Calculated properties

hexagonal Ba3GaN3 (P63/m, no. 176) / HSE06 / lattice thermal conductivity κa at 300 K (Boltzmann transport, HSE06 hybrid functional) 1.71 W/m-K / phononic thermal conductivity κph parallel to the crystallographic b axis at 300 K from the BTE at the HSE06 level 1.71 W/m-K / κL,c (300 K, BTE, HSE06) 3.19 W/m-K / MFP below which phonons contribute 50% of κ_lat at 300 K (HSE06, BTE) 20.9 nm / direction-averaged LTC in the isotopically pure limit at 300 K (phonon BTE at the HSE06 level) 2.21 W/m-K / 4-phonon scattering normalised by total scattering for heat-transporting modes at 300 K (phonon Boltzmann equation, HSE06 hybrid DFT) 10.7 %
tetragonal RbInTe2 (I4/mcm, no. 140) / HSE06 / lattice thermal conductivity κa at 300 K (Boltzmann transport, HSE06 hybrid functional) 0.48 W/m-K / phononic thermal conductivity κph parallel to the crystallographic b axis at 300 K from the BTE at the HSE06 level 0.48 W/m-K / κL,c (300 K, BTE, HSE06) 1.87 W/m-K / MFP below which phonons contribute 50% of κ_lat at 300 K (HSE06, BTE) 7.9 nm / direction-averaged LTC in the isotopically pure limit at 300 K (phonon BTE at the HSE06 level) 0.95 W/m-K / 4-phonon scattering normalised by total scattering for heat-transporting modes at 300 K (phonon Boltzmann equation, HSE06 hybrid DFT) 20.1 %
jeppeite (potassium hexatitanate) / HSE06 / lattice thermal conductivity κa at 300 K (Boltzmann transport, HSE06 hybrid functional) 2.56 W/m-K / phononic thermal conductivity κph parallel to the crystallographic b axis at 300 K from the BTE at the HSE06 level 5.36 W/m-K / κL,c (300 K, BTE, HSE06) 3.92 W/m-K / MFP below which phonons contribute 50% of κ_lat at 300 K (HSE06, BTE) 17.8 nm / direction-averaged LTC in the isotopically pure limit at 300 K (phonon BTE at the HSE06 level) 4.02 W/m-K / 4-phonon scattering normalised by total scattering for heat-transporting modes at 300 K (phonon Boltzmann equation, HSE06 hybrid DFT) 7.0 % [observed: thermal conductivity 3.52 W/(m K) (ceramic, 300 K, 2.2% porosity)]
dolomite-type BaSn(BO3)2 / HSE06 / lattice thermal conductivity κa at 300 K (Boltzmann transport, HSE06 hybrid functional) 5.53 W/m-K / phononic thermal conductivity κph parallel to the crystallographic b axis at 300 K from the BTE at the HSE06 level 5.53 W/m-K / κL,c (300 K, BTE, HSE06) 2.77 W/m-K / MFP below which phonons contribute 50% of κ_lat at 300 K (HSE06, BTE) 28.3 nm / direction-averaged LTC in the isotopically pure limit at 300 K (phonon BTE at the HSE06 level) 4.66 W/m-K / 4-phonon scattering normalised by total scattering for heat-transporting modes at 300 K (phonon Boltzmann equation, HSE06 hybrid DFT) 13.8 % [observed: thermal conductivity 5.4 W/(m K) (commercial low-temperature co-fired ceramic), thermal conductivity 5.4 W/(m K) (low-temperature cofired ceramic)]
orthorhombic PbZn2SiN4 (Pmn21, no. 31) / HSE06 / lattice thermal conductivity κa at 300 K (Boltzmann transport, HSE06 hybrid functional) 32.62 W/m-K / phononic thermal conductivity κph parallel to the crystallographic b axis at 300 K from the BTE at the HSE06 level 25.42 W/m-K / κL,c (300 K, BTE, HSE06) 30.64 W/m-K / MFP below which phonons contribute 50% of κ_lat at 300 K (HSE06, BTE) 514.1 nm / direction-averaged LTC in the isotopically pure limit at 300 K (phonon BTE at the HSE06 level) 30.22 W/m-K / 4-phonon scattering normalised by total scattering for heat-transporting modes at 300 K (phonon Boltzmann equation, HSE06 hybrid DFT) 3.8 %
orthorhombic Ba2CdS3 (Pnma, no. 62) / HSE06 / lattice thermal conductivity κa at 300 K (Boltzmann transport, HSE06 hybrid functional) 1.25 W/m-K / phononic thermal conductivity κph parallel to the crystallographic b axis at 300 K from the BTE at the HSE06 level 1.90 W/m-K / κL,c (300 K, BTE, HSE06) 1.00 W/m-K / MFP below which phonons contribute 50% of κ_lat at 300 K (HSE06, BTE) 20.8 nm / direction-averaged LTC in the isotopically pure limit at 300 K (phonon BTE at the HSE06 level) 1.39 W/m-K / 4-phonon scattering normalised by total scattering for heat-transporting modes at 300 K (phonon Boltzmann equation, HSE06 hybrid DFT) 8.5 %
orthorhombic In2HfO5 (Pnma, no. 62) / HSE06 / lattice thermal conductivity κa at 300 K (Boltzmann transport, HSE06 hybrid functional) 2.90 W/m-K / phononic thermal conductivity κph parallel to the crystallographic b axis at 300 K from the BTE at the HSE06 level 2.70 W/m-K / κL,c (300 K, BTE, HSE06) 2.05 W/m-K / MFP below which phonons contribute 50% of κ_lat at 300 K (HSE06, BTE) 15.0 nm / direction-averaged LTC in the isotopically pure limit at 300 K (phonon BTE at the HSE06 level) 2.56 W/m-K / 4-phonon scattering normalised by total scattering for heat-transporting modes at 300 K (phonon Boltzmann equation, HSE06 hybrid DFT) 8.3 %
monoclinic Ca4Al2Si2O11 (C2, no. 5) / HSE06 / lattice thermal conductivity κa at 300 K (Boltzmann transport, HSE06 hybrid functional) 3.70 W/m-K / phononic thermal conductivity κph parallel to the crystallographic b axis at 300 K from the BTE at the HSE06 level 3.04 W/m-K / κL,c (300 K, BTE, HSE06) 3.42 W/m-K / MFP below which phonons contribute 50% of κ_lat at 300 K (HSE06, BTE) 8.4 nm / direction-averaged LTC in the isotopically pure limit at 300 K (phonon BTE at the HSE06 level) 3.35 W/m-K / 4-phonon scattering normalised by total scattering for heat-transporting modes at 300 K (phonon Boltzmann equation, HSE06 hybrid DFT) 12.9 %
β-yttrium disilicate (C2/m, no. 12) / HSE06 / lattice thermal conductivity κa at 300 K (Boltzmann transport, HSE06 hybrid functional) 11.57 W/m-K / phononic thermal conductivity κph parallel to the crystallographic b axis at 300 K from the BTE at the HSE06 level 7.36 W/m-K / κL,c (300 K, BTE, HSE06) 9.15 W/m-K / MFP below which phonons contribute 50% of κ_lat at 300 K (HSE06, BTE) 52.4 nm / direction-averaged LTC in the isotopically pure limit at 300 K (phonon BTE at the HSE06 level) 9.37 W/m-K / 4-phonon scattering normalised by total scattering for heat-transporting modes at 300 K (phonon Boltzmann equation, HSE06 hybrid DFT) 13.0 % [observed: thermal conductivity 5.4 W/(m K) (295 K)]
monoclinic TmAgW2O8 (C2/m, no. 12) / HSE06 / lattice thermal conductivity κa at 300 K (Boltzmann transport, HSE06 hybrid functional) 1.56 W/m-K / phononic thermal conductivity κph parallel to the crystallographic b axis at 300 K from the BTE at the HSE06 level 1.35 W/m-K / κL,c (300 K, BTE, HSE06) 1.56 W/m-K / MFP below which phonons contribute 50% of κ_lat at 300 K (HSE06, BTE) 5.3 nm / direction-averaged LTC in the isotopically pure limit at 300 K (phonon BTE at the HSE06 level) 1.50 W/m-K / 4-phonon scattering normalised by total scattering for heat-transporting modes at 300 K (phonon Boltzmann equation, HSE06 hybrid DFT) 12.5 %
orthorhombic La2SiN3 (Cmce, no. 64) / HSE06 (remark: without scattering by electrons; metallic, and in good metals electrons carry most of the heat; the lattice part leaves out scattering by electrons, so may be too high) / lattice thermal conductivity κa at 300 K (Boltzmann transport, HSE06 hybrid functional) 2.19 W/m-K / phononic thermal conductivity κph parallel to the crystallographic b axis at 300 K from the BTE at the HSE06 level 1.23 W/m-K / κL,c (300 K, BTE, HSE06) 1.18 W/m-K / direction-averaged LTC in the isotopically pure limit at 300 K (phonon BTE at the HSE06 level) 1.54 W/m-K / κph at 300 K along the most thermally conductive direction, from the BTE at the HSE06 level 2.19 W/m-K
rhombohedral cuprous ferrite / HSE06 (remark: without scattering by spins) / lattice thermal conductivity κa at 300 K (Boltzmann transport, HSE06 hybrid functional) 17.87 W/m-K / phononic thermal conductivity κph parallel to the crystallographic b axis at 300 K from the BTE at the HSE06 level 17.87 W/m-K / κL,c (300 K, BTE, HSE06) 36.28 W/m-K / direction-averaged LTC in the isotopically pure limit at 300 K (phonon BTE at the HSE06 level) 24.37 W/m-K / κph at 300 K along the most thermally conductive direction, from the BTE at the HSE06 level 36.28 W/m-K [observed: thermal conductivity 8.6 W/(m K) (301 K)]
trigonal CaMg2Bi2 (P-3m1, no. 164) / HSE06 / lattice thermal conductivity κa at 300 K (Boltzmann transport, HSE06 hybrid functional) 4.34 W/m-K / phononic thermal conductivity κph parallel to the crystallographic b axis at 300 K from the BTE at the HSE06 level 4.34 W/m-K / κL,c (300 K, BTE, HSE06) 4.59 W/m-K / MFP below which phonons contribute 50% of κ_lat at 300 K (HSE06, BTE) 56.4 nm / direction-averaged LTC in the isotopically pure limit at 300 K (phonon BTE at the HSE06 level) 4.45 W/m-K / 4-phonon scattering normalised by total scattering for heat-transporting modes at 300 K (phonon Boltzmann equation, HSE06 hybrid DFT) 12.2 % [observed: thermal conductivity 2.91 W/(m K) (polycrystal, 295 K, less the electrons' part, measured total less Wiedemann-Franz electronic part)]
β-niobium oxynitride / HSE06 / lattice thermal conductivity κa at 300 K (Boltzmann transport, HSE06 hybrid functional) 20.09 W/m-K / phononic thermal conductivity κph parallel to the crystallographic b axis at 300 K from the BTE at the HSE06 level 21.21 W/m-K / κL,c (300 K, BTE, HSE06) 20.24 W/m-K / MFP below which phonons contribute 50% of κ_lat at 300 K (HSE06, BTE) 53.4 nm / direction-averaged LTC in the isotopically pure limit at 300 K (phonon BTE at the HSE06 level) 20.58 W/m-K / 4-phonon scattering normalised by total scattering for heat-transporting modes at 300 K (phonon Boltzmann equation, HSE06 hybrid DFT) 2.4 %
ilmenite-type magnesium titanate / HSE06 / lattice thermal conductivity κa at 300 K (Boltzmann transport, HSE06 hybrid functional) 11.46 W/m-K / phononic thermal conductivity κph parallel to the crystallographic b axis at 300 K from the BTE at the HSE06 level 11.46 W/m-K / κL,c (300 K, BTE, HSE06) 10.47 W/m-K / MFP below which phonons contribute 50% of κ_lat at 300 K (HSE06, BTE) 43.7 nm / direction-averaged LTC in the isotopically pure limit at 300 K (phonon BTE at the HSE06 level) 11.25 W/m-K / 4-phonon scattering normalised by total scattering for heat-transporting modes at 300 K (phonon Boltzmann equation, HSE06 hybrid DFT) 4.6 % [observed: thermal conductivity 7.53 W/(m K) (commercial dielectric ceramic grade), thermal conductivity 6.7 W/(m K) (ceramic, 298 K, 1.7% porosity)]
monoclinic KPt4O8 (C2/m, no. 12) / HSE06 (remark: without scattering by spins) / lattice thermal conductivity κa at 300 K (Boltzmann transport, HSE06 hybrid functional) 31.56 W/m-K / phononic thermal conductivity κph parallel to the crystallographic b axis at 300 K from the BTE at the HSE06 level 26.46 W/m-K / κL,c (300 K, BTE, HSE06) 5.83 W/m-K / direction-averaged LTC in the isotopically pure limit at 300 K (phonon BTE at the HSE06 level) 19.16 W/m-K / κph at 300 K along the most thermally conductive direction, from the BTE at the HSE06 level 31.58 W/m-K
FeCr2S4 (C2/m) / HSE06 (remark: without scattering by spins) / lattice thermal conductivity κa at 300 K (Boltzmann transport, HSE06 hybrid functional) 4.15 W/m-K / phononic thermal conductivity κph parallel to the crystallographic b axis at 300 K from the BTE at the HSE06 level 9.27 W/m-K / κL,c (300 K, BTE, HSE06) 6.30 W/m-K / direction-averaged LTC in the isotopically pure limit at 300 K (phonon BTE at the HSE06 level) 6.53 W/m-K / κph at 300 K along the most thermally conductive direction, from the BTE at the HSE06 level 9.27 W/m-K [observed: FeCr2S4 (Fd-3m): thermal conductivity 2.8 W/(m K) (polycrystal, 295 K, comparison method at room temperature); FeCr2S4 (spinel, Fd-3m): thermal conductivity 2.8 W/(m K) (polycrystal, 298 K, hot-pressed, >90% dense, comparison method)]
InSe3 (P1) / HSE06+D3 / lattice thermal conductivity κa at 300 K (Boltzmann transport, HSE06 hybrid functional) 2.12 W/m-K / phononic thermal conductivity κph parallel to the crystallographic b axis at 300 K from the BTE at the HSE06 level 0.60 W/m-K / κL,c (300 K, BTE, HSE06) 0.84 W/m-K / 4-phonon scattering normalised by total scattering for heat-transporting modes at 300 K (phonon Boltzmann equation, HSE06 hybrid DFT) 9.9 % / κph at 300 K along the most thermally conductive direction, from the BTE at the HSE06 level 2.12 W/m-K / MFP below which phonons contribute 50% of κ_lat at 300 K (HSE06, BTE) 12.0 nm
monoclinic monocalcium aluminate (P21/m, no. 11) / HSE06 / lattice thermal conductivity κa at 300 K (Boltzmann transport, HSE06 hybrid functional) 20.89 W/m-K / phononic thermal conductivity κph parallel to the crystallographic b axis at 300 K from the BTE at the HSE06 level 15.45 W/m-K / κL,c (300 K, BTE, HSE06) 11.87 W/m-K / MFP below which phonons contribute 50% of κ_lat at 300 K (HSE06, BTE) 38.9 nm / direction-averaged LTC in the isotopically pure limit at 300 K (phonon BTE at the HSE06 level) 16.09 W/m-K / 4-phonon scattering normalised by total scattering for heat-transporting modes at 300 K (phonon Boltzmann equation, HSE06 hybrid DFT) 3.7 %
hexagonal scandium oxysulfide (P63/mmc, no. 194) / HSE06 / lattice thermal conductivity κa at 300 K (Boltzmann transport, HSE06 hybrid functional) 16.40 W/m-K / phononic thermal conductivity κph parallel to the crystallographic b axis at 300 K from the BTE at the HSE06 level 16.40 W/m-K / κL,c (300 K, BTE, HSE06) 11.29 W/m-K / MFP below which phonons contribute 50% of κ_lat at 300 K (HSE06, BTE) 19.0 nm / direction-averaged LTC in the isotopically pure limit at 300 K (phonon BTE at the HSE06 level) 14.80 W/m-K / 4-phonon scattering normalised by total scattering for heat-transporting modes at 300 K (phonon Boltzmann equation, HSE06 hybrid DFT) 4.7 %
tetragonal CuHg2GaS4 (I-4, no. 82) / HSE06 / lattice thermal conductivity κa at 300 K (Boltzmann transport, HSE06 hybrid functional) 1.47 W/m-K / phononic thermal conductivity κph parallel to the crystallographic b axis at 300 K from the BTE at the HSE06 level 1.47 W/m-K / κL,c (300 K, BTE, HSE06) 1.28 W/m-K / MFP below which phonons contribute 50% of κ_lat at 300 K (HSE06, BTE) 80.6 nm / direction-averaged LTC in the isotopically pure limit at 300 K (phonon BTE at the HSE06 level) 1.41 W/m-K / 4-phonon scattering normalised by total scattering for heat-transporting modes at 300 K (phonon Boltzmann equation, HSE06 hybrid DFT) 31.4 %
rhombohedral CdAlSbS (R3m, no. 160) / HSE06 / lattice thermal conductivity κa at 300 K (Boltzmann transport, HSE06 hybrid functional) 10.40 W/m-K / phononic thermal conductivity κph parallel to the crystallographic b axis at 300 K from the BTE at the HSE06 level 10.40 W/m-K / κL,c (300 K, BTE, HSE06) 9.29 W/m-K / MFP below which phonons contribute 50% of κ_lat at 300 K (HSE06, BTE) 134.6 nm / direction-averaged LTC in the isotopically pure limit at 300 K (phonon BTE at the HSE06 level) 10.23 W/m-K / 4-phonon scattering normalised by total scattering for heat-transporting modes at 300 K (phonon Boltzmann equation, HSE06 hybrid DFT) 15.2 %
B20 ruthenium monosilicide / HSE06 / lattice thermal conductivity κa at 300 K (Boltzmann transport, HSE06 hybrid functional) 19.62 W/m-K / phononic thermal conductivity κph parallel to the crystallographic b axis at 300 K from the BTE at the HSE06 level 19.62 W/m-K / κL,c (300 K, BTE, HSE06) 19.62 W/m-K / MFP below which phonons contribute 50% of κ_lat at 300 K (HSE06, BTE) 73.1 nm / direction-averaged LTC in the isotopically pure limit at 300 K (phonon BTE at the HSE06 level) 20.70 W/m-K / 4-phonon scattering normalised by total scattering for heat-transporting modes at 300 K (phonon Boltzmann equation, HSE06 hybrid DFT) 2.5 %
rhombohedral NiGeO3 (R-3, no. 148) / HSE06 (remark: without scattering by spins) / lattice thermal conductivity κa at 300 K (Boltzmann transport, HSE06 hybrid functional) 17.67 W/m-K / phononic thermal conductivity κph parallel to the crystallographic b axis at 300 K from the BTE at the HSE06 level 17.67 W/m-K / κL,c (300 K, BTE, HSE06) 15.58 W/m-K / direction-averaged LTC in the isotopically pure limit at 300 K (phonon BTE at the HSE06 level) 17.35 W/m-K / κph at 300 K along the most thermally conductive direction, from the BTE at the HSE06 level 17.67 W/m-K